C5H9N2O8Tb (C2221): theory against experiment

Volume: experiment: 10.54 Å³/atom (296 K, diffraction) | calculated: r2SCAN+rVV10 10.27 Å³/atom